Calculated properties

formula & symmetry & theory & volume [Å³ per atom] & expt. \\
\hline
PtSe$_{2}$ (platinum diselenide) & P-3m1 & PBEsol & 19.9 & volume 20.18 Å³/atom (diffraction) \\
orthorhombic europium(III) fluoride & - & HSE06+D3 & 12.6 & volume 12.74 Å³/atom (diffraction) \\
B2 ScCu & Pm-3m & PBEsol & 16.5 & volume 17.26 Å³/atom (diffraction) \\
diamond cubic Si & Fd-3m & vdW-DF3-opt2 & 20.2 & volume 20.02 Å³/atom (diffraction) \\
theta-Fe$_{4}$Al$_{13}$ & C2/m & HSE06 & 14.8 & - \\
Hg3 S4 Tl2 & C2/c & rVV10 & 27.0 & volume 25.07 Å³/atom (293 K, diffraction) \\
As2 Mn2 Zn1 & P-3m1 & r2SCAN & 20.1 & volume 19.13 Å³/atom (diffraction) \\
ulexite (NaCaB$_{5}$O$_{6}$(OH)$_{6}$·5H$_{2}$O) & - & r2SCAN+D3 & 8.2 & volume 8.61 Å³/atom (diffraction) \\
Co1 Zr2 & I4/mcm & r2SCANh & 19.1 & volume 18.62 Å³/atom (diffraction) \\
cubic CaZrO3 & Pm-3m & rVV10 & 14.3 & volume 12.99 Å³/atom (diffraction) \\
As2 Li1 Sn2 & R-3m & PBE+D3 & 22.5 & - \\
Ni1 Pr1 & Cmcm & r2SCAN+rVV10 & 21.9 & volume 22.06 Å³/atom (diffraction) \\